Simulation summary

VRuIr₆ in P4/mmm
functional: DFT-r2SCAN
resistivity times mean free path along worst axis: 7.00 ×10⁻¹⁶ Ω m²

Rb2BeGeBr6 in R3
functional: r2SCAN+rVV10
electron density of states mass: 0.48 m_e
effective density of conduction states at 300 K: 8.4e+18 per cm³
distance to the next conduction band: 1.29 eV
hole mass: 2.2 m_e
hole density of states mass: 8.5 m_e
effective density of valence states at 300 K: 6.3e+20 per cm³

C₁₀H₂Ag₄O₈ in P2₁/c
functional: r2SCAN+rVV10
volume: 11.4 Å³/atom
measured: volume 11.96 Å³/atom (296 K, diffraction)

C₁₂H₂₀BPSi in P2₁
functional: DFT-HSE06
calculated band gap: 5.19 eV

SrPd₄Cu₂Ga in R3̄m
functional: DFT-r2SCAN
formation energy: -0.40 eV/atom

Y₁₀Bi₃Sb₃ in P6̄2m
functional: r2SCAN+rVV10
bulk modulus: 68 GPa

KPdF₆ in R3̄m
functional: DFT-r2SCAN
absorption of a small sphere in water (400 to 700 nm): 3.6 μm²/μm³
absorption of a small sphere in water (700 to 1350 nm): 6.5 μm²/μm³

Ti₆NbRu₅ in Immm
functional: DFT-r2SCAN
permittivity at 633 nm (ε1): 8.2
permittivity at 633 nm (ε2): 40